First-principles data

Q: What does PBEsol+DMFT at 600 K give for Ruddlesden-Popper Sr$_{3}$Fe$_{2}$O$_{6}$?
A: The relative contribution of one type of magnetic ion to the states at the poorer band edge (DMFT) is 45 %.

Task: estimate the r²SCAN+U result for monoclinic TiV$_{3}$O$_{9}$ (space group Cc).
Answer: bulk modulus 41 GPa

Task: estimate the AFQMC on the volume (with the RPA's size correction) result for hexagonal Tl$_{3}$OCl (space group P6$_{3}$/mmc).
Answer: AFQMC bulk modulus 26 GPa, AFQMC equilibrium volume 26.05 Å3/atom and relative change in cell volume on going from DFT to auxiliary-field QMC 2.4 %

Q: What does r2SCAN give for antiperovskite Sr$_{3}$BiN?
A: The computed dE_g/d ln V is 1.66 eV, the pressure coefficient of the energy gap (dE_g/dp) is -34.7 meV per GPa and the computed hydrostatic deformation potential of the lowest direct gap (dE_g^dir/dlnV) is 1.66 eV.

Task: estimate the r²SCAN+U result for orthorhombic Ba$_{2}$CeMnO$_{5}$ (space group Imma).
Answer: computed band gap E$_{g}$ 1.58 eV

Q: What does GW (G0W0@r²SCAN) give for cubic Sm$_{2}$Zr$_{2}$O$_{7}$ (samarium zirconate) (space group Fd-3m) (remark: 4f levels left out)?
A: The computed band gap E$_{g}$ is 5.43 eV.

Q: What does r²SCAN with spin-orbit coupling in second variation give for rhombohedral Y$_{2}$Mn$_{2}$Co$_{15}$ (space group R-3m)?
A: The r2SCAN orbital moment on the atom with the largest magnetic moment is 0.014 μB.

Q: What does r2SCAN give for the (001) surface of Mg2Ni2H5 (space group P4/mmm) (no spin)?
A: The surface energy per unit area is 1.03 J/m^2.

Q: What does r2SCAN give for tetragonal Mn$_{2}$GaGe (space group I4mm)?
A: The site magnetic moment (max.) is 3.52 μB, the J$_{s}$ is 0.01 T and the spin polarization ratio at the Fermi energy (absolute value) is 29 %.

Task: estimate the r²SCAN+rVV10 result for orthorhombic CaSbO$_{2}$I (space group Cmcm).
Answer: net spin moment 0.00 μB/atom

Q: What does vdW-DF3-opt2 give for CdI2-type zirconium(IV) selenide?
A: The average volume per atom is 24.9 Å3/atom.

Q: What does r2SCAN give for orthorhombic K$_{2}$C$_{2}$O$_{4}$ (dipotassium oxalate) (space group Pbam)?
A: The average volume per atom is 14.2 Å3/atom.
In experiments on it, the volume is 14.35 Å³/atom (diffraction).